Simulation summary

WC run on GeSiS4 in I-4, uniaxial strain ∥ [110]: +3.6% finished: computed Eg = 2.00 eV
PBE0@PBE run on Bi2OSCl2 in P-4m2 finished: computed Eg = 2.95 eV
HSE06 hybrid DFT run on ScGe2SbSe5 in P3m1, [1-100] axis strained by +3%, remaining dimensions unchanged finished: computed Eg = 1.01 eV
HSEsol run on orthorhombic La2Ti2O7 in Cmc2_1, -0.5% equibiaxial strain in (010) finished: computed Eg = 4.34 eV; vs measured: unstrained La2Ti2O7 (monoclinic perovskite, P21): band gap 3.8 eV
DFT (PBE) run on GeTaCSn in Pmm2, on the lattice of GePbCSn finished: computed Eg = 0.00 eV
HSE06@PBE run on In6P5As in Cm finished: computed Eg = 1.20 eV
r2SCAN meta-GGA run on MgSnN2 in R3m, fixed MgGeN2 cell finished: computed Eg = 0.67 eV; vs measured: unstrained MgSnN2 (alloy, Fm-3m): band gap 2.3 eV
DFT-LDA run on Cd5S3Se2 in R3m, +1% equibiaxial strain in (0001) finished: computed Eg = 0.52 eV